DFT results

γ-TiAl (space group P4/mmm) (-3% uniaxial strain along [001], other dimensions held) was studied in EAM (force field) (remark: without LO-TO splitting), where its highest zone-center phonon equals 454 cm⁻¹.
Ga₂CO (space group R3̄m, no. 166) (in the Al₂CO lattice) was studied in r2SCAN (remark: without LO-TO splitting), where its highest zone-center phonon equals 766 cm⁻¹.
Within SevenNet-0 (machine-learned potential), AlNbO4 (space group Pnc2) (remark: without LO-TO splitting) is found to have a highest zone-center phonon of 828 cm⁻¹.
Y4Se3SCl4 (space group Fmm2) was studied in rVV10 (remark: without LO-TO splitting), where its highest zone-center phonon equals 271 cm⁻¹.
pyrite-type SiO2 (space group Pa-3) (at 3 GPa) was studied in AM05 (remark: without LO-TO splitting), where its highest zone-center phonon equals 817 cm⁻¹. When SiO2 (P42/mnm) at ambient pressure is measured, the highest zone-centre phonon is 966.2 cm⁻¹ (Raman).
Within PET-MAD-S 1.6 (machine-learned potential), RbK₂P (space group Fm3̄m, no. 225) (remark: without LO-TO splitting) is found to have a highest zone-center phonon of 140 cm⁻¹.
Sn2PbSi (space group I-42d) (-2% uniaxial strain along [110]) was studied in MACE-MPA-0 (machine-learned potential) (remark: without LO-TO splitting), where its highest zone-center phonon equals 244 cm⁻¹.
Within r2SCAN, RhIr2Mg3 (space group P4/mmm) (remark: without LO-TO splitting) is found to have a highest zone-center phonon of 328 cm⁻¹.
Within r2SCAN, Na₂YInO₄ (space group P2/m, no. 10) (in the Na₂YBiO₄ lattice) (remark: without LO-TO splitting) is found to have a highest zone-center phonon of 481 cm⁻¹.
Within vdW-DF2, Sc₂S (space group P4/nmm, no. 129) (under biaxial strain of +1.5% in the (100) plane) (remark: without LO-TO splitting) is found to have a highest zone-center phonon of 309 cm⁻¹.
arsenopyrite (iron arsenide sulfide) (under an applied pressure of 1.5 GPa) was studied in PET-OMAD-S (machine-learned potential) (remark: without LO-TO splitting), where its highest zone-center phonon equals 467 cm⁻¹.
Within r2SCAN, Fr₂KBiH₂F₄ (space group I4/mmm, no. 139) (remark: without LO-TO splitting) is found to have a highest zone-center phonon of 1261 cm⁻¹.
CsRbTeF₆ (space group P3, no. 143) (under biaxial strain of +1% in the (0001) plane) was studied in r2SCAN (remark: without LO-TO splitting), where its highest zone-center phonon equals 523 cm⁻¹.
Within Stillinger-Weber (force field), mercury(II) telluride (space group P4₂/mnm, no. 136) (remark: without LO-TO splitting) is found to have a highest zone-center phonon of 202 cm⁻¹. In the lab, HgTe (zinc blende, F-43m) shows a highest zone-centre phonon of 116 cm⁻¹ (film, 1.5 K, resonant Raman scattering).
InAl3P2Bi2 (space group Cmm2) was studied in PET-MAD-S 1.6 (machine-learned potential) (remark: without LO-TO splitting), where its highest zone-center phonon equals 364 cm⁻¹.
Within rVV10, GeIn₂S₂Te₂ (space group R3m, no. 160) (in the SnIn₂S₂Te₂ lattice) (remark: without LO-TO splitting) is found to have a highest zone-center phonon of 204 cm⁻¹.
Within PBEsol, Pt10SnGe (space group P-1) (remark: without LO-TO splitting) is found to have a highest zone-center phonon of 195 cm⁻¹.
Within PBEsol, SrAlB2O6 (space group R-3) (remark: without LO-TO splitting) is found to have a highest zone-center phonon of 1223 cm⁻¹.
Within rVV10, Sn₂S₂SeTe (space group P3m1, no. 156) (remark: without LO-TO splitting) is found to have a highest zone-center phonon of 288 cm⁻¹.
Within PBEsol, SnSi₅ (space group I4̄m2, no. 119) (under an applied pressure of 3 GPa) (remark: without LO-TO splitting) is found to have a highest zone-center phonon of 496 cm⁻¹.
RbK₂InCl₄ (space group P2/m, no. 10) (under biaxial strain of +0.75% in the (001) plane) was studied in PBEsol (remark: without LO-TO splitting), where its highest zone-center phonon equals 146 cm⁻¹.
RbMgAs₃O₆ (space group R3, no. 146) was studied in PBEsol (remark: without LO-TO splitting), where its highest zone-center phonon equals 844 cm⁻¹.
ZnCd₄SeTe₄ (space group Imm2, no. 44) was studied in PBEsol (remark: without LO-TO splitting), where its highest zone-center phonon equals 183 cm⁻¹.
RuPt₂Zn (space group I4̄m2, no. 119) was studied in PBEsol (remark: without LO-TO splitting), where its highest zone-center phonon equals 222 cm⁻¹.
Within HSE06, WRh₃Al₄ (space group Pmmm, no. 47) (remark: without LO-TO splitting) is found to have a highest zone-center phonon of 423 cm⁻¹.
CsMg₄PAs₂ (space group P4/mmm, no. 123) (under biaxial strain of -2% in the (100) plane) was studied in LDA (remark: without LO-TO splitting), where its highest zone-center phonon equals 330 cm⁻¹.
Within r2SCAN, CsAlSe₃ (space group Cc, no. 9) (under biaxial strain of +0.8% in the (001) plane) (remark: without LO-TO splitting) is found to have a highest zone-center phonon of 405 cm⁻¹.
Within r2SCAN+D3(BJ), Zr₃S₂Se₄ (space group P3̄m1, no. 164) (remark: without LO-TO splitting) is found to have a highest zone-center phonon of 329 cm⁻¹.
BaBi₂S₄ (space group R3̄m, no. 166) (in the SrBi₂S₄ lattice) was studied in LDA (remark: without LO-TO splitting), where its highest zone-center phonon equals 282 cm⁻¹.
magnesium germanium nitride (space group P6₃/mmc, no. 194) was studied in PBEsol (remark: without LO-TO splitting), where its highest zone-center phonon equals 1004 cm⁻¹.
TlNaCdSnS₄ (space group I4̄, no. 82) was studied in PET-OMAD-S (machine-learned potential) (remark: without LO-TO splitting), where its highest zone-center phonon equals 344 cm⁻¹.
NbMo₂SiC₄ (space group P3m1, no. 156) was studied in PBEsol (remark: without LO-TO splitting), where its highest zone-center phonon equals 729 cm⁻¹.